Calculated properties

Task: estimate the r²SCAN result for trigonal In<sub>5</sub>AlN<sub>6</sub> [P3m1, #156].
Answer: lowest q = 0 optical phonon frequency ν<sub>opt</sub> (minus sign if imaginary) 50.67 cm-1

Q: What does HSE give for rhombohedral Ga<sub>4</sub>AlN<sub>4</sub>As [R3m, #160]?
A: The calculated electronic band gap is 0.0 eV.

Q: What does BEEF-vdW give for In2Sc2AlN5 [R3m]?
A: The formation enthalpy is -0.8 eV atom⁻¹.

Q: What does WC give for tetragonal Rh<sub>5</sub>Ag [P4/mmm, #123] (under 4 GPa pressure)?
A: The density of electronic states g(E) within roughly 0.2 eV on either side of the Fermi level is 1.301 states/eV per atom.

Q: What does PBE0 give for tetragonal LiHg<sub>2</sub>BSe<sub>4</sub> [I-4, #82] ((001) plane strained biaxially by -3%)?
A: The calculated direct gap E<sub>g</sub>,dir is 2.433 eV, the E(ε) − E(0) is 10.42 meV/atom and the average of the two in-plane principal stresses (tension taken as positive) is -2.530 GPa.

Task: estimate the r²SCAN result for orthorhombic HfZr<sub>2</sub>Nb<sub>6</sub>Mo<sub>3</sub> [Cmmm, #65].
Answer: polycrystalline longitudinal elastic wave velocity v<sub>l</sub> 4.865 km/s, v<sub>t</sub> (polycrystal) 2.184 km/s and Debye characteristic temperature from elastic data 277.4 K

Task: estimate the DD-r2SCANH result for monoclinic Sc<sub>4</sub>TiO<sub>8</sub> [C2/m, #12].
Answer: calculated direct gap E<sub>g</sub>,dir 5.369 eV

Task: estimate the DFT-LDA result for GaAl3AsBi3 [P3m1].
Answer: C33 110.5 GPa, C44 22.19 GPa, Poisson's ratio ν<sub>H</sub> in the Hill approximation 0.276, polycrystalline longitudinal elastic wave velocity v<sub>l</sub> 3.740 km/s, v<sub>t</sub> (polycrystal) 2.081 km/s and Debye characteristic temperature from elastic data 225.6 K

Q: What does HSE give for orthorhombic Hf<sub>2</sub>TiZr<sub>6</sub>Ag<sub>3</sub> [Cmmm, #65] ((001) plane strained biaxially by +3%)?
A: The calculated electronic band gap is 0.0 eV.

Task: estimate the rSCAN result for rhombohedral chromium trichloride [R-3c, #167] (at the lattice parameters of MoCl<sub>3</sub>).
Answer: magnetic moment per atom 0.0 μB/atom
In the lab, unstrained CrCl3 (R-3) shows a saturation moment per atom of 0.72 μB (in a saturating field, magnetometry).

Task: estimate the PET-OMAD-S (machine-learned potential) result for trigonal InAl<sub>5</sub>As<sub>4</sub>Sb<sub>2</sub> [P3m1, #156].
Answer: C44 25.35 GPa, Poisson's ratio ν<sub>H</sub> in the Hill approximation 0.290, empirical Vickers hardness estimate 4.257 GPa, polycrystalline longitudinal elastic wave velocity v<sub>l</sub> 4.721 km/s, v<sub>t</sub> (polycrystal) 2.565 km/s and Debye characteristic temperature from elastic data 289.1 K

Q: What does DFT-LDA give for β-silyl rubidium?
A: The bulk modulus is 17 GPa.

Q: What does PET-OMat-S (machine-learned potential) give for RbLi₂Bi [R3m, rhombohedral] (remark: without LO-TO splitting)?
A: The top zone-centre optical mode is 355 cm-1.

Task: estimate the MS-PBEl result for BaZnSi3 [I4mm].
Answer: V/N 21 Å³/atom

Q: What does HISS+SOC give for trigonal Zr<sub>3</sub>S<sub>4</sub>Se<sub>2</sub> [P3m1, #156]?
A: The calculated electronic band gap is 1.5 eV.

Task: estimate the r²SCAN result for tetragonal BeHg<sub>4</sub>Se<sub>5</sub> [I-4, #82] ((001) plane strained biaxially by +1%) (remark: without LO-TO splitting).
Answer: top zone-centre optical mode 431 cm-1